Simulation summary

Measurements on Mg(OH)2 (P-3m1) find a highest zone-centre phonon of 3698 cm⁻¹ (brucite, A2u O-H stretch, IR-active). brucite magnesium dihydroxide in P-3m1, No. 164 was studied in r²SCAN0 (remark: without LO-TO splitting), where its highest Γ-point phonon frequency equals 3959 cm-1. Experiment gives ErFeO3 (Pnma) a volume of 11.15 Å³/atom (diffraction). Within DFT-HSE06, orthorhombic erbium orthoferrite in Pnma, No. 62 is found to have a cell volume per atom of 11 Å^3/atom. Experimentally, Ag2Te (P21/c) has a = 8.162, b = 4.467, c = 8.973 Å (monoclinic beta phase, P21/c setting, on the paper's own axes). Within r²SCAN+D4, beta-Ag2Te in P21/c is found to have a unit-cell edge length a of 7.967 angstrom, a unit cell dimension b of 4.458 angstrom, a c of 9.039 angstrom and a lattice angle β of 122.27 °. Within DFT-r2SCAN, orthorhombic PbAlO(BO3) in Pnma, No. 62 is found to have a Poisson's ratio (polycrystalline average) of 0.244, an elastic stiffness c11 of 86.6 GPa, an elastic stiffness c12 of 37.4 GPa, an elastic stiffness c13 of 85.1 GPa, an elastic stiffness c33 of 152 GPa and an elastic stiffness c44 of 93.5 GPa. In the lab, Rb2CuVS4 (Fddd) shows a = 5.448, b = 13.31, c = 23.431 Å (X-ray diffraction, on the paper's own axes). orthorhombic rubidium copper vanadium sulfide Rb2CuVS4 in Fddd, No. 70 was studied in r²SCAN+D4, where its unit-cell edge length a equals 5.412 angstrom, its unit cell dimension b equals 13.312 angstrom and its c equals 23.358 angstrom. As measured, BiO(IO3) (Pca21) has a = 5.658, b = 11.039, c = 5.748 Å (296 K, diffraction, on the paper's own axes). Within DFT-PBEsol, orthorhombic bismuth oxide iodate in Pca2_1, No. 29 is found to have a unit-cell edge length a of 5.598 angstrom, a unit cell dimension b of 11.023 angstrom and a c of 5.686 angstrom. In the lab, TeI4 (phase not stated) shows a formation enthalpy of -35.9 kJ/mol (298.15 K, heat of solution). Within r²SCAN, corrected for spin-orbit coupling, tetragonal tellurium tetraiodide in I4_1/amd, No. 141 is found to have a formation enthalpy of -0.1 eV per atom. Within MS2, T′-neodymium cuprate in I4/mmm, No. 139 (remark: 4f levels left out) is found to have a theoretical minimum direct band gap of 1.18 eV. Experiment gives YMg (Pm-3m) a formation enthalpy of -25.2 kJ/mol, or -0.1306 eV/atom (powder). B2 YMg in Pm-3m was studied in LAK, where its formation enthalpy equals -0.1 eV per atom. Within r²SCANh, half-Heusler HfCoSb in F-43m, No. 216 is found to have a theoretical minimum direct band gap of 2.64 eV. Experimentally, RhAl (Pm-3m) has a formation enthalpy of -212.7 kJ/mol (powder, direct synthesis calorimetry). Within vdW-DF-cx, B2 rhodium aluminide is found to have a formation enthalpy of -1.1 eV per atom. In the lab, PdTe2 (P-3m1) shows a volume of 23.90 Å³/atom (113 K, diffraction). Within LAK, CdI2-type palladium ditelluride is found to have a cell volume per atom of 28 Å^3/atom. Within revPBE+D3, orthorhombic europium gallium selenide EuGa2Se4 in Fddd, No. 70 is found to have a formation enthalpy of -1.0 eV per atom. When CoO (Fm-3m) is measured, the volume is 9.65 Å³/atom (diffraction). Within r²SCAN+D3, rock-salt CoO in Fm-3m (remark: D3 may have made this false) is found to have a cell volume per atom of 10 Å^3/atom. In the lab, SrS (Fm-3m) shows a volume of 27.14 Å³/atom (diffraction). rock salt strontium sulphide was studied in PET-MAD (a learned potential that was trained on r²SCAN), at its own relaxed structure and not DFT's, where its cell volume per atom equals 28 Å^3/atom. In experiments on Pb3O4 (P42/mbc), the formation enthalpy is -1.088 eV/atom (tetragonal, 298 K). tetragonal lead(II,IV) oxide in P4_2/mbc, No. 135 was studied in rVV10, where its formation enthalpy equals -1.1 eV per atom. CaCuP2O7 in P21/c was studied in PBE+D3 (remark: of the electrons alone, at long wavelengths), where its optical refractive index equals 1.89 and its optical anisotropy Δn equals 0.198. monoclinic Cs3Nb2AsSe11 in Cc, No. 9 (on the r2SCAN+rVV10 structure) was studied in G0W0 from PBE, where its theoretical minimum direct band gap equals 2.34 eV. In the lab, Ba4Ru3O10 (Cmce) shows an ordered moment of 1 μB (for Ru, roughly, the largest, on the Ru at the trimers' ends). Within r²SCAN0, Ba4Ru3O10 in Cmce is found to have a spin moment at the Ru site of 1.48 μB. Measurements on TaN (P6/mmm) find a volume of 11.28 Å³/atom (diffraction). Within PBE+D3, δ-tantalum mononitride in Fm-3m, No. 225 is found to have a cell volume per atom of 11 Å^3/atom. Measurements on TiNiSn (F-43m) find a shear modulus of 67.5 GPa (half-Heusler, isotropic polycrystal, printed as c44, RUS), a Young's modulus of 171.6 GPa (half-Heusler, polycrystal, RUS) and a Poisson's ratio of 0.271 (half-Heusler, polycrystal, RUS). half-Heusler titanium nickel tin was studied in OFR2, where its modulus of elasticity in shear (isotropic) equals 75.8 GPa, its polycrystalline elastic modulus E equals 193 GPa, its Poisson's ratio (polycrystalline average) equals 0.274, its elastic stiffness c11 equals 250 GPa, its elastic stiffness c12 equals 88.5 GPa and its elastic stiffness c13 equals 88.5 GPa. Within LAK, L10 titanium aluminide is found to have an elastic stiffness c33 of 196 GPa, an elastic stiffness c44 of 120 GPa and an elastic stiffness c66 of 43.2 GPa. orthorhombic Sr2SnS3F2 in Pnma, No. 62 was studied in PBE+D3, where its formation enthalpy equals -2.3 eV per atom. As measured, CaS (Fm-3m) has a formation enthalpy of -480 kJ/mol (298 K). Within revTPSS, rock salt calcium sulphide in Fm-3m, No. 225 is found to have a formation enthalpy of -2.3 eV per atom.